First-principles data

- pyrochlore Lu₂V₂O₇ (#227), at a pressure of 12 GPa: revTPSS electronic DOS in a window of about ±0.4 eV centered on the Fermi energy 0.302 states/eV per atom, spin polarization near the Fermi level 99.01 %, highest spin moment of any atom 0.971 μB; vs measured: Lu2V2O7 (Fd-3m) at ambient pressure: ordered moment = 0.95 μB (powder, for V, 5 K, SQUID saturation moment per V)
- BaZn₂ (#191): HSE electronic DOS in a window of about ±0.4 eV centered on the Fermi energy 0.727 states/eV per atom
- Ta₄V₄AlSn₃ (#10): GGA-PBEsol electronic DOS in a window of about ±0.4 eV centered on the Fermi energy 0.848 states/eV per atom, VRH shear modulus G 79.24 GPa, E_VRH 206.9 GPa, highest Gamma-point phonon wavenumber of the calculated cell 457.5 cm-1, TaVSn–TaVAl mixing energy (Imma endmembers as reference) -6.278 meV atom⁻¹, ν_VRH 0.306
- LaZnIn₂ (#12): GGA-PBEsol electronic DOS in a window of about ±0.4 eV centered on the Fermi energy 0.521 states/eV per atom, highest Gamma-point phonon wavenumber of the calculated cell 162.2 cm-1
- ZrTi₂O (#74): GGA-PBEsol (remark: doubtful: the cells may differ in a second way, such as a distortion that only some of them made, so their differences needn't come from the stated change) electronic DOS in a window of about ±0.4 eV centered on the Fermi energy 0.611 states/eV per atom, VRH shear modulus G 97.03 GPa, E_VRH 241.6 GPa, highest Gamma-point phonon wavenumber of the calculated cell 572.3 cm-1, Zr₃O–Ti₃O mixing energy (R-3c endmembers as reference) -30.89 meV atom⁻¹
- Hf₂TiRh₉ (#164): optB86b-vdW electronic DOS in a window of about ±0.4 eV centered on the Fermi energy 0.919 states/eV per atom
- L10 NiPd: mBEEF (remark: doubtful) electronic DOS in a window of about ±0.4 eV centered on the Fermi energy 1.145 states/eV per atom, highest spin moment of any atom 0.966 μB
- V₆Mo₃Al₂Zn (#71): DFT-LDA electronic DOS in a window of about ±0.4 eV centered on the Fermi energy 1.044 states/eV per atom
- ordered Sc₂Hf₀.₅Ti₀.₅In₃ (#139), +2.25% biaxial strain parallel to (001): DFT-LDA electronic DOS in a window of about ±0.4 eV centered on the Fermi energy 0.926 states/eV per atom, highest spin moment of any atom 0.013 μB
- Zr₃C₂Si (#194): LDA+SOC electronic DOS in a window of about ±0.4 eV centered on the Fermi energy 0.286 states/eV per atom
- MoSi2-type Ti₂Zn: SOGGA electronic DOS in a window of about ±0.4 eV centered on the Fermi energy 0.913 states/eV per atom
- Gd₃GaO (#115): GGA-PBEsol (remark: doubtful) electronic DOS in a window of about ±0.4 eV centered on the Fermi energy 1.160 states/eV per atom